Calculated properties

DFT (PBEsol) gives W2Co [Fmmm, no. 69] an E_form of 0.07 eV atom⁻¹.
When CdS (F-43m) is measured, the volume is 24.81 Å³/atom (diffraction). mBEEF gives NaCl-type CdS a volume of 20.7 Å³/atom.